Computed values

We ran r2SCAN+rVV10 on CaFe₂P₂ (space group #139) (treated as non-magnetic) and found that its calculated bandgap energy is 0.00 eV.
When N₁₆PoS₁₅F₄₈ (space group #8) is calculated with HSE06+D3, the calculated bandgap energy is 2.52 eV.
We ran G0W0 with spin-orbit coupling on MgGa₂GeN₄ (space group #121) and found that its calculated bandgap energy is 3.79 eV.
When malayaite (CaSnSiO₅) is calculated with r2SCAN meta-GGA, the calculated bandgap energy is 4.25 eV.
We ran HSEsol on Pb₇Sn₂₄BTe₃₂ (space group #160) and found that its calculated bandgap energy is 0.00 eV.
We ran evGW0 on YAlO3 (space group Pnma) and found that its calculated bandgap energy is 8.67 eV.
When PdTeSe (space group #164) is calculated with optB86b-vdW, the calculated bandgap energy is 0.00 eV.
We ran DD-r2SCANH with spin-orbit coupling on ilmenite-type MgGeO₃ (space group #148) and found that its calculated bandgap energy is 7.60 eV. In the lab, MgGeO3 (Pbca) shows an optical gap of 5.68 eV (polycrystal, 295 K, diffuse reflectance).
When K₆HgCl₈ (space group #225) is calculated with HSE06 hybrid DFT, the calculated bandgap energy is 4.15 eV.
We ran r2SCAN meta-GGA on Mn₃Pd₁₂Ga (space group #99) and found that its calculated bandgap energy is 0.00 eV.
We ran HSE06 hybrid DFT on CaBe₂P₂ (space group #164) and found that its calculated bandgap energy is 1.38 eV.
We ran r2SCAN+rVV10 on ScIn₃S₆ (space group #146) and found that its calculated bandgap energy is 1.89 eV.